Computed values

Ti2AgAl8 [P4/mmm] by WC -> electronic DOS in a window of about ±0.4 eV centered on the Fermi energy 0.420 states/eV per atom
Rb₄HIBr₂ [#10] by DFT-PBEsol -> Debye temperature (elastic) 133.5 K
Sr₂Pt₂GaGe [#99] by r2SCAN-L -> electronic DOS in a window of about ±0.2 eV centered on the Fermi energy 0.686 states/eV per atom
CdSbP [#156] by rVV10 -> atomic volume 25 Å^3/atom
ScHOSe [#11] by HISS -> calculated energy gap 2.7 eV
Ni₂GeO₄ [#227], under biaxial strain of +2% in the (001) plane, other dimensions fixed by PBEsol+DMFT -> largest paramagnetic-state d-shell local moment at long times 1.883 Bohr magnetons, largest instantaneous d-shell moment m_inst 1.914 Bohr magnetons
ordered Mg₀.₈Zn₀.₂O [#87] by DFT (r2SCAN) -> minimum optical phonon frequency ω_min at the Γ point (imaginary modes negative) 199.0 1/cm, ⟨ε∞⟩ 3.304, orientationally averaged refractive index in the long-wavelength limit 1.818, birefringence (ne − no) 0.016
Ta₂V₂GeSi [#99] by PET-MAD-S 1.6 (machine-learned potential) -> formation energy from the elements -0.5 eV atom⁻¹
La₂AlInO₆ [#14] by r2SCAN+rVV10 -> hole effective mass (harmonic mean over directions) 1.415 mₑ
Y₃PtGa₃Si₂ [#189] by DFT (r2SCAN) -> formation energy from the elements -0.9 eV atom⁻¹
dehydroxylated pyrophyllite (Al₂Si₄O₁₁), uniaxial [010] strain of +1.5% by r2SCAN+D3(BJ) -> atomic volume 13 Å^3/atom; vs measured: unstrained Al2Si4O11 (P-1): volume 13.06 Å³/atom (diffraction)
Sr₂PdO₄ [#65] by DFT-PBEsol -> electron effective mass m* 1.74 mₑ
ordered HgSe₀.₂₅Te₀.₇₅ [#156] by DFT (r2SCAN) -> formation energy from the elements -0.2 eV atom⁻¹
Nb6NiPt [Pm-3] by hybrid DFT (HSE06) -> minimum optical phonon frequency ω_min at the Γ point (imaginary modes negative) 75.16 1/cm
Cs₅K₃S₂Se₂ [#8], uniaxial [100] strain of +2.4% by DFT (r2SCAN) -> minimum optical phonon frequency ω_min at the Γ point (imaginary modes negative) 33.72 1/cm, ⟨ε∞⟩ 3.205, orientationally averaged refractive index in the long-wavelength limit 1.790
RbNa₂CuO₂ [#139] by DFT-PBEsol -> elastic constant C33 49.93 GPa, elastic constant C44 1.24 GPa, isotropic Poisson ratio (VRH) 0.407
ordered InP₀.₇₅Sb₀.₂₅ [#160] by HSEsol -> minimum optical phonon frequency ω_min at the Γ point (imaginary modes negative) 34.26 1/cm
K2BaSrI6 [R3], -1% biaxial strain in the (0001) plane by DFT-PBEsol -> minimum optical phonon frequency ω_min at the Γ point (imaginary modes negative) 23.25 1/cm, ⟨ε∞⟩ 3.189, orientationally averaged refractive index in the long-wavelength limit 1.786, birefringence (ne − no) 0.004
BeO [F-43m] by vdW-DF3-opt1 -> calculated minimum direct energy gap 7.675 eV; vs measured: BeO (wurtzite, P63mc): band gap 10.6 eV
Sc4P3Se [I4/mmm] by SevenNet-0 (machine-learned potential) -> bulk modulus B 87 GPa
half-Heusler TiPtGe, at p = 12 GPa by r2SCAN-L -> atomic volume 17 Å^3/atom
Ga₂GeSe [#122], at p = 4 GPa by hybrid DFT (HSE06) -> atomic volume 23 Å^3/atom
SrSnS2 [P21/m] by DFT (r2SCAN) -> polycrystalline shear wave velocity 2.235 km/s, Debye temperature (elastic) 248.1 K
LaAuIn₅ [#123] by DFT-PBEsol (remark: without LO-TO splitting) -> highest-frequency Γ mode without LO–TO splitting 155 1/cm
In₅P₂As₂Sb [#119] by DFT-PBEsol -> formation energy from the elements -0.1 eV atom⁻¹
GaAl₂N₃ [#44], at p = 3 GPa by DFT (LDA) -> calculated minimum direct energy gap 3.393 eV; vs measured: GaAl2N3 (alloy, P63mc): band gap 4.87 eV (film, optical transmittance and reflectance)
MoSnPt₂Se₈ [#10] by rVV10 -> calculated energy gap 0.0 eV
PtZnSi₄N₄ [#132] by DFT (r2SCAN) -> ρ 2.456 g/cm^3, ⟨dNN⟩ 1.662 Å, a 6.269 Å, unit-cell edge length c 14.76 Å, mean radius of the first coordination shell around the silicon site 1.548 Å
TiPtCu₂ [#123] by DFT (r2SCAN) -> atomic volume 14 Å^3/atom
chalcopyrite CdGeP2 [I-42d], -1.5% uniaxial strain along [001] by hybrid DFT (HSE06) -> calculated energy gap 1.7 eV; vs measured: unstrained CdGeP2 (chalcopyrite, I-42d): band gap 1.72 eV (298 K, direct)
Ni₂Cu₂Al [#139] by PET-OMat-S (machine-learned potential) -> atomic volume 12 Å^3/atom
BaCaZnMg [#216] by DFT-PBEsol -> minimum optical phonon frequency ω_min at the Γ point (imaginary modes negative) 63.51 1/cm, electron mean free path at room temperature 3.929 nm